Simulation summary

We ran AM05 on FeB (space group Cmcm) (+2.4% biaxial strain in the (001) plane) and found that its average volume per atom is 7.8 Å³ per atom. As measured, unstrained FeB (Pnma) has a volume of 8.23 Å³/atom (300 K, diffraction).

When orthorhombic Fe$_{2}$RuOsSr$_{2}$Si$_{4}$ (space group C222) is calculated with MACE-MPA-0 (machine-learned potential) (remark: not the ground state), the average volume per atom is 18.0 Å³ per atom.